Simulation summary

PBEsol gives cubic ordered Mg$_{0.5}$Zn$_{0.5}$Sc$_2$O$_4$ (F$\bar{4}$3m) a mean atomic volume of 12 Å³/atom.
PBEsol gives RbMo3Te3 (P6_3/m) a mean atomic volume of 27 Å³/atom.
PET-OMAD-S (machine-learned potential) predicts that rhombohedral ordered Cd$_{0.5}$Zn$_{0.5}$Se (R3m) has a mean atomic volume of 25 Å³/atom.
PBEsol predicts that BaNCSCl (P21/m) has a mean atomic volume of 23 Å³/atom. Measurements on it find a volume of 23.32 Å³/atom (diffraction).
GFN1-xTB (tight binding) predicts that HfGeSi4N8 (Pm) has a mean atomic volume of 12 Å³/atom.
EAM (force field) predicts that B2 nickel monoaluminide has a mean atomic volume of 13 Å³/atom. In the lab, it shows a volume of 11.96 Å³/atom (diffraction).
PET-OMat-S+D3(BJ) (machine-learned potential) gives SnPtSSe3 (Pm) a mean atomic volume of 22 Å³/atom.
PBEsol gives MgNi2O3 (P-3m1) a mean atomic volume of 9 Å³/atom.
SevenNet-0 (machine-learned potential) gives monoclinic CaZnHf$_2$O$_4$F$_4$ (Cm) a mean atomic volume of 12 Å³/atom.
LDA predicts that 2H-WTe2 (P63/mmc) has a mean atomic volume of 24 Å³/atom.
GFN1-xTB (tight binding) predicts that trigonal Si$_6$Sn$_5$Ge (P31m) has a mean atomic volume of 26 Å³/atom.
PBE gives monoclinic cadmium mercury selenide (CdHg$_5$Se$_6$) (Pm) a mean atomic volume of 31 Å³/atom.
PBE gives monoclinic strontium zirconium tin oxide (Sr$_2$ZrSnO$_6$) (C2/m) a mean atomic volume of 14 Å³/atom.
SevenNet-0+D3(BJ) (machine-learned potential) predicts that monoclinic wolframite scandium niobate has a mean atomic volume of 12 Å³/atom.
SevenNet-l3i5 (machine-learned potential) gives trigonal ordered In$_{0.25}$Ga$_{0.25}$Al$_{0.5}$N (P3m1) a mean atomic volume of 12 Å³/atom.
PET-OMat-S+D3(BJ) (machine-learned potential) gives monoclinic ordered In$_{0.75}$Ga$_{0.25}$Se$_{0.75}$S$_{0.25}$ (Cm) a mean atomic volume of 27 Å³/atom.
SevenNet-l3i5 (machine-learned potential) predicts that cubic SrTiO3 (Pm-3m) has a mean atomic volume of 12 Å³/atom. As measured, SrTiO3 (Pm-3m) has a volume of 11.91 Å³/atom (diffraction).
PBE gives cubic ordered GaSb$_{0.25}$P$_{0.75}$ (P$\bar{4}$3m) a mean atomic volume of 23 Å³/atom.
GFN1-xTB (tight binding) predicts that orthorhombic ordered Sn$_{0.5}$Ge$_{0.5}$ (Imm2) has a mean atomic volume of 28 Å³/atom.
PBE predicts that monoclinic Ga$_2$Al$_2$NAsP$_2$ (Cm) has a mean atomic volume of 18 Å³/atom.
PBE gives tetragonal ordered PbZr$_{0.5}$Ti$_{0.5}$O$_3$ (P4mm) a mean atomic volume of 14 Å³/atom.
r2SCAN predicts that orthorhombic In$_3$As$_2$P (Cmc2$_1$) has a mean atomic volume of 28 Å³/atom.
rev-vdW-DF2 predicts that alpha-germanium selenide (Pnma) has a mean atomic volume of 23 Å³/atom. As measured, it has a volume of 22.57 Å³/atom (diffraction).
r2SCAN predicts that tetragonal Ru-Al compound RuAl$_2$ (I4/mmm) has a mean atomic volume of 14 Å³/atom.